DFT-r2SCAN gives CsBaFe₄As₄(0 1 0) surface (Cmmm) a r2SCAN-calculated energy of nondissociative adsorption of H₂O of -0.73 eV.

DFT-r2SCAN gives hexagonal indium manganite (P6₃cm) a maximum local magnetic moment of 3.17 μB, a saturation magnetization of 0.27 T and a FM stabilisation energy against the most favourable competing order of -72 meV per magnetic atom. In experiments on it, the ordered moment is 3.25 μB (for Mn, at 1.5 K, by neutron diffraction, on a powder).

r2SCAN+rVV10 predicts that Sr₃Ni₂Cu₄P₆ (Immm) has a bulk modulus K of 87 GPa.

DFT-PBEsol gives ScPt2In2 (P-3m1) a bulk modulus K of 129 GPa.

DFT-r2SCAN gives Ta₂Ni₃Ge(20-21) surface (P6₃/mmc) an E_surf of 2.5 J/m².

r2SCAN+U gives Ba₂La₄CuPtO₁₀ (Cmmm) a density ρ of 7.42 g/cm3 and a ΔE vs. competing phases of 0 meV per atom.

r2SCAN+U gives MgNi₂O₃ (Immm) an average volume per atom of 9 A^3/atom.

DFT-r2SCAN gives Rh₂SnAs (Pmn2₁) a shear modulus G of 64 GPa and a Young's modulus (Y) of 169 GPa.

DFT-r2SCAN predicts that ε-silver vanadium oxide has a r2SCAN electronic dielectric constant of 6.47.

r2SCAN+U predicts that Sr2Pb2CuFeO6 (Pmc21) has an average volume per atom of 16 A^3/atom. As measured, Sr2Pb2CuFeO6 (Pmc21) has a volume of 15.34 Å³/atom (diffraction).

DFT-r2SCAN gives an argon interstitial defect (Arᵢ) in ZrTiN₂ (R-3m) a change in cell volume induced by one extra argon atom of 30.3 Å³ and a change in the cell's net magnetic moment due to a single argon interstitial of 0.00 μB.

QSGW with the vertex predicts that Cs2GeI4 (I4/mmm) has a vertex-corrected QSGW band gap of 1.58 eV and a minimum vertical gap Eg,dir at the vertex-corrected QSGW level of 1.58 eV.

DFT-r2SCAN gives Ba₁₂CaAu₇ (R-3) a calculated band gap of 0.0 eV.

the study of adsorption in BEEF-vdW (on RPBE's structures) predicts that pentaniobium trisilicide(0 0 1) surface (I4/mcm) has a BEEF-vdW ensemble uncertainty in the H adsorption energy of 0.07 eV, a BEEF-vdW ensemble standard deviation of the OH adsorption energy of 0.25 eV and a BEEF-vdW ensemble uncertainty in the adsorption energy difference between H and OH of 0.21 eV.

DFT-r2SCAN predicts that CuBeGaSe₃ (Cm) has a shear modulus G of 38 GPa and a Young's modulus (Y) of 97 GPa.

r2SCAN+rVV10, against HSE06's band edges gives an antimony dopant on a platinum site (Sb_{Pt}) in PbPtBr₆ (C2/c) a depth of the donor charge transition level from the CBM of 1.08 eV, an acceptor energy level EA measured from the top of the valence band of 1.73 eV and a deepest defect level measured from the nearest band edge of 1.08 eV.

DFT-r2SCAN predicts that Y₂Zn₃ (Cmmm) has a calculated band gap of 0.0 eV.

DFT-r2SCAN predicts that Fe₅GeB₂ (I4/mcm) has a formation energy per atom of -0.2 eV/atom.

DFT-PBEsol predicts that U₅O₄S₅ (I4/mmm) has a shear modulus G of 49 GPa and a Young's modulus (Y) of 127 GPa.

DFT-r2SCAN gives MnRu₅Al₄ (P4/mmm) a density ρ of 8.37 g/cm3, a ΔE vs. competing phases of 25 meV per atom, a crystal binding energy relative to isolated atoms of 5.51 eV/atom and a N(EF) of 0.62 per eV per atom.

r2SCAN0 predicts that AgMg₁₅Si₈O₃₂ (C2/m) (remark: the magnetic order is undecided) has a net magnetization of 0.0 μB/atom.

DFT-r2SCAN gives LiNb₅O₈ (P2₁/c) a bulk modulus K of 114 GPa.

DFT-r2SCAN gives Pd₆PbBi (P4/mmm) a density ρ of 12.84 g/cm3, a ΔE vs. competing phases of 9 meV per atom, a crystal binding energy relative to isolated atoms of 3.98 eV/atom and a N(EF) of 0.38 per eV per atom.

r2SCAN, without spin-orbit coupling, at 300 K predicts that BeCN2 (I-4m2) has an electron effective mass for density of states calculations of 1.66 m_0 and a hole density-of-states effective mass of 2.68 m_0.

DFT-r2SCAN gives TiNb3O6 (R-3) a calculated band gap of 0.7 eV.

HSE06, as a correction to r2SCAN+rVV10 predicts that the (010) surface of CsErCdTe3 (Cmcm) (remark: 4f levels left out) has a HSE06 depth of the valence band maximum below the vacuum level of 2.96 eV and a depth of the HSE06 conduction band edge below the vacuum level at the most stable surface of 0.90 eV.

DFT-HSE06 gives TlNbF₆ (R-3) a calculated lowest direct bandgap of 5.26 eV and a calculated electronic band gap Eg with SOC included of 5.23 eV.

r2SCAN+rVV10 gives Sc₆IrSb₂ (P-62m) a shear modulus G of 39 GPa and a Young's modulus (Y) of 102 GPa.

r2SCAN (on a learned potential's structures, which DFT didn't relax again where its forces were small, with any size correction from that potential's own relaxations) gives LuGa(BO3)2 (R-3) a migration energy Em of H_i along the easiest route of 0.672 eV.

DFT-r2SCAN gives Ca3CuAg (P21/m) a formation energy per atom of -0.2 eV/atom.

DFT-r2SCAN gives HfZr₅C₄(0 0 1) surface (C2/m) a work function Φ of 3.1 eV.

r2SCAN, harmonic predicts that Ca₂InN (Cmcm) has a frequency of the lowest-lying optic mode at the Brillouin-zone centre (r²SCAN, imaginary taken as negative) of 48 cm^-1, an ω_max(Γ) (r2SCAN, no LO-TO splitting) of 484 cm^-1, a lowest wavenumber of the cell-doubling phonons calculated with r2SCAN (negative if imaginary) of 35 cm^-1, a r2SCAN most negative phonon frequency (0 if no imaginary modes) of 0 cm^-1, a highest phonon frequency calculated with r2SCAN of 490 cm^-1 and an average phonon frequency ⟨ω⟩ calculated with r2SCAN of 211 cm^-1.